Calculated properties

Calculations on ZrTa2SnC2 in P-6m2 with r²SCAN yield a V/N of 15.2 A^3/atom. With r²SCAN, we obtain for CuScTi9O20 in C2/m a V/N of 11.9 A^3/atom. Calculations on Bi2CdS4 in Fd-3m with r²SCAN+rVV10 yield a V/N of 26.6 A^3/atom. With r²SCAN, we obtain for Ta4CN3H3 in P-6m2 a V/N of 8.7 A^3/atom. Calculations on TiSi2N4 in R-3m with r²SCAN yield a V/N of 10.5 A^3/atom. With PBEsol, we obtain for BaPd4Ge12 in Im-3 a V/N of 19.1 A^3/atom. Calculations on BaCuAs in P63/mmc with r²SCAN+rVV10 yield a V/N of 24.7 A^3/atom. Calculations on LiPt14TcO16 in P-1 with r²SCAN yield a V/N of 12.8 A^3/atom. With r²SCAN, we obtain for Cu5Zn4Si in I4/mmm a V/N of 12.7 A^3/atom. Calculations on Li2Nb4O11 in C2/c with r²SCAN yield a V/N of 12.1 A^3/atom. With r²SCAN, we obtain for K2Pd3S4 in Fmmm a V/N of 23.6 A^3/atom. Calculations on GeSiO4 in P21 with r²SCAN yield a V/N of 14.5 A^3/atom. Calculations on LaInTe in P4/nmm (no spin) with r²SCAN+rVV10 yield a V/N of 31.0 A^3/atom. Calculations on Ti2Mo6Al in P-3m1 with r²SCAN yield a V/N of 15.6 A^3/atom. With r²SCAN, we obtain for Mg2Sc7InTiTe14Se2 in R3m a V/N of 31.0 A^3/atom. Calculations on Si2As4Se in Pnma with HSE06+D3 yield a V/N of 23.4 A^3/atom. With r²SCANh, we obtain for TiZn16Sn15As8P24 in P1 a V/N of 23.0 A^3/atom. Calculations on Fe11Ti(PO4)8 in P1 with r²SCAN+U yield a V/N of 11.7 A^3/atom. With r²SCAN, we obtain for LiV3O4 in Cmmm a V/N of 9.2 A^3/atom. With r²SCAN, we obtain for AcPd2 in Cmcm a V/N of 22.8 A^3/atom. With HSE06, we obtain for RaSn2O5 in C2/c a V/N of 17.1 A^3/atom. With r²SCAN, we obtain for Zn4GaAlAs2Se4 in Pm a V/N of 22.8 A^3/atom. Calculations on Ca4MnSi3 in I4/mcm with r²SCAN yield a V/N of 24.4 A^3/atom. Calculations on Rb3Sc3PoSe5 in Cm with r²SCAN yield a V/N of 29.1 A^3/atom. Calculations on ZnAl6As4Se4 in Pm with r²SCAN+rVV10 yield a V/N of 23.5 A^3/atom. With r²SCAN, we obtain for K2Si2O5 in Pccn a V/N of 16.2 A^3/atom. In the lab, K2Si2O5 (Cc) shows a volume of 15.15 Å³/atom (150 K, diffraction). Calculations on Ag4ScSn3Te8 in R-3m with r²SCAN yield a V/N of 27.5 A^3/atom. Calculations on layered LiCoO2 in R-3m with r²SCAN yield a V/N of 7.9 A^3/atom. In the lab, it shows a volume of 8.04 Å³/atom (298 K, diffraction). Calculations on Zn2FeInO5 in P63/mmc with HSE06 yield a V/N of 11.9 A^3/atom. With r²SCAN, we obtain for Ti4WC5 in I4/m a V/N of 10.1 A^3/atom. With r²SCAN+rVV10, we obtain for RbK3Te4 in Pmm2 a V/N of 44.5 A^3/atom. With r²SCAN, we obtain for Nb9Ga4C8 in R-3m a V/N of 13.0 A^3/atom.